ZnHg2STe2 in P3m1, keeping the CdHg2STe2 lattice by PBEsol → mean distance to the nearest neighbour 2.626 Å, mean distance from the Zn site to its 4 nearest neighbours 2.628 Å
TiC2O6 in C2 by PBEsol (remark: doubtful) → hole mass (harmonic mean over directions) 2.450 m_e
BiMn2CoO6 in Cmc2_1 by PBE+U → volume 13 Å³/atom
stannite-type CuZn2GaS4, +1% [001] uniaxial strain by r2SCAN → volume 19 Å³/atom; vs experimental value: unstrained CuZn2GaS4 (I-42m): volume 19.03 Å³/atom (299 K, diffraction)
W5Mo2C7 in Cm, +3.6% uniaxial strain along [001], other dimensions held by r2SCAN → mean distance to the nearest neighbour 2.196 Å, shortest distance from C to its first shell of neighbours 2.192 Å, longest distance from C to its first shell of neighbours 2.289 Å
TiO2 in Pnma by GFN1-xTB (tight binding) (remark: doubtful: it relaxed to a cell whose proportions differ from the given one's by over 8%) → volume 15 Å³/atom; vs experimental value: TiO2 (P42/mnm): volume 10.41 Å³/atom (diffraction)
YNbO4 in P2_1, -1.6% (100) biaxial strain by GW (G₀W₀@PBE) → calculated smallest direct gap 4.013 eV; vs experimental value: unstrained YNbO4 (monoclinic fergusonite, C2/c): band gap 4.55 eV (powder, UV-vis diffuse reflectance)
Ba2PbSn3O9 in P4/mmm, +1% [100] uniaxial strain by MACE-MPA-0 (machine-learned potential) → energy relative to the unstrained cell 0.882 meV/atom, uniaxial stress, positive in tension 1.939 GPa